Calculated properties

With r²SCAN, we obtain for ZrW2O8 [C2/c] a theoretical bandgap of 3.5 eV. When ZrW2O8 (P213) is measured, the band gap is 4.0 eV (powder). Calculations on Al₄B₄P₂Sb₅As [P1] with vdW-DF2 (remark: doubtful: the gap is so narrow that the bands may be crossed or inverted) yield a theoretical bandgap of 0.1 eV. Calculations on Ru₃CoRh₂Al₆ [Cmmm] with AM05 yield a theoretical bandgap of 0.0 eV. Calculations on the (001) surface of CaLaSe2 [I41/amd] (17.8 Å film) with HSE yield a theoretical bandgap of 0.0 eV. With BEEF-vdW, we obtain for a thin (0001)-oriented layer of TaNi₃ (about 13 Å thick) a theoretical bandgap of 0.0 eV. Calculations on the (110) surface of Ge2C [I41/amd] (3.7 Å film) with GGA-PBEsol yield a theoretical bandgap of 0.0 eV. With HSE06+D3(BJ), we obtain for VTaCSe₂ [P3m1] a theoretical bandgap of 0.0 eV. Calculations on a thin (110)-oriented layer of Ta₅Mo₄Co (about 9 Å thick, with Ni for the outermost Co) with HSE yield a theoretical bandgap of 0.0 eV. Calculations on ErH₃O₃ [P6₃/m] with r²SCAN (remark: not the ground state; doubtful: the cells may be in different spin or electronic states, so their differences needn't come from the stated change) yield a theoretical bandgap of 2.3 eV. With HISS, we obtain for U₃ReO₁₂ [Im3̄m] (remark: doubtful) a theoretical bandgap of 0.0 eV. With LDA, we obtain for Zr4Ni4LiAg [P4/m] a theoretical bandgap of 0.0 eV. Calculations on a (101̄0)-oriented CoAg surface [P3̄m1] (9.3 Å film) with r²SCAN+rVV10 yield a theoretical bandgap of 0.0 eV. Calculations on a 2D sheet of Hf₄TiSSe₉ [Cm] (1 layer) with HSE06+D3 yield a theoretical bandgap of 1.0 eV. With r²SCAN, we obtain for a (112̄0)-oriented ilmenite zinc tin trioxide surface (5.3 Å film) a theoretical bandgap of 2.0 eV. Measurements on bulk ZnSnO3 (R-3) find an optical gap of 3.7 eV (at an unstated temperature, by optical absorption). Calculations on a (010)-oriented CdZn₃S₃Te surface [Cm] (9.9 Å film) with HSE yield a theoretical bandgap of 2.7 eV. Calculations on Ag2CdGeTeS3 [P1] with r²SCAN+D3(BJ) yield a theoretical bandgap of 1.0 eV. With HISS, we obtain for Ti₆Ru₅Ir [Immm] a theoretical bandgap of 0.0 eV. With DD-RSH-CAM, we obtain for Li₈SnGeO₈ [Amm2] a theoretical bandgap of 7.1 eV. Calculations on the (100) surface of NaIBr3 [P-1] (11.1 Å film) with TM yield a theoretical bandgap of 1.6 eV. Calculations on Ti₂CAs [R3̄m] with HSE yield a theoretical bandgap of 0.0 eV. With HSE, we obtain for Nb₃Pd₂Al₃ [P6̄2m] a theoretical bandgap of 0.0 eV. Calculations on a thin (110)-oriented layer of Zr₅In₃ (about 8 Å thick ({101} on the underlying tetragonal axes), with Sn for the outermost In) with HSE yield a theoretical bandgap of 0.0 eV. Calculations on a (100)-oriented TiTaSb surface [I4/mmm] (4.0 Å film) with HSE yield a theoretical bandgap of 0.0 eV. With LDA, we obtain for CaPtZnAl₂ [I4mm] a theoretical bandgap of 0.0 eV.